## Sb2S3 (P-3m1)
LDA results
bulk modulus B: 43 GPa
experiment: Sb2S3 (Pnma): bulk modulus = 27.2 GPa (300 K, synchrotron powder XRD)

## trigonal CaBe2CS (P3m1), +3.6% biaxial strain in the (0001) plane
revPBE results
lowest zone-center optical phonon frequency (negative if imaginary): 158.8 1/cm

## Cd2SnMgO4 (Pmm2), -1.6% biaxial strain in the (001) plane
PET-MAD-S 1.6 (machine-learned potential) results
ΔE vs. the undeformed cell: 2.902 meV per atom
mean in-plane stress σ∥ (positive = tensile): -1.875 GPa

## WSiC2 (Cm), -2.4% biaxial strain in the (001) plane, other dimensions held
PBEsol results
density of states within about 0.4 eV of the Fermi energy: 0.321 states/eV per atom
ΔE vs. the undeformed cell: 26.39 meV per atom
mean in-plane stress σ∥ (positive = tensile): -15.13 GPa

## InSbTe3, two-dimensional crystal, +1.5% biaxial strain in its plane
PBE results
ΔE vs. the undeformed cell: 2.606 meV per atom
mean in-plane 2D stress (positive = tensile): 1.012 N/m

## fluorite ceria
r²SCAN results
remark: without LO-TO splitting
top zone-centre optical mode: 435 1/cm
experiment: highest zone-centre phonon = 465 cm⁻¹ (fluorite)

## rhombohedral Ti2CSi (R-3m), -0.8% biaxial strain in the (0001) plane
PBEsol results
length of lattice vector a: 3.002 Å
unit-cell parameter c: 19.42 Å
mass per unit volume: 4.464 g cm⁻³
nearest-neighbor distance averaged over all atoms: 2.244 Å
shortest bond length from Si to its first coordination sphere: 2.694 Å
maximum distance from Si to its first-shell neighbors: 3.002 Å

## rhombohedral HfNbO4 (R-3m)
r²SCAN results
remark: doubtful: it includes the strain energy of another functional's geometry
formation enthalpy: -3.12 eV atom⁻¹

## triclinic ReSSe (P-1), +2% biaxial strain in the (001) plane, other dimensions held
PBE+D3(BJ) results
computed bandgap: 0.94 eV
experiment: unstrained ReSSe (alloy, P-1): optical gap = 1.39 eV (exciton peak in optical absorption)

## hexagonal titanium dioxide (P6_222), -2% biaxial strain in the (10-10) plane
GFN1-xTB (tight binding) results
remark: doubtful
hole effective mass (harmonic mean over directions): 2.618 m0
experiment: unstrained TiO2 (anatase, I41/amd): hole mass = 0.8 m_e (298 K)

## cubic BaTiO3 (Pm-3m), +1% biaxial strain in the (001) plane
PBE results
mass per unit volume: 5.828 g cm⁻³
nearest-neighbor distance averaged over all atoms: 2.187 Å
shortest bond length from Ba to its first coordination sphere: 2.856 Å
maximum distance from Ba to its first-shell neighbors: 2.880 Å
out-of-plane strain ε⊥ for the (001) orientation: -0.712 %
experiment: unstrained BaTiO3 (cubic, Pm-3m): density = 6.017 g/cm³ (above 393 K)

## SrAl2Ag (P4/mmm)
PBE+D3(BJ) results
remark: doubtful
average Fermi velocity: 7.591 10⁵ m/s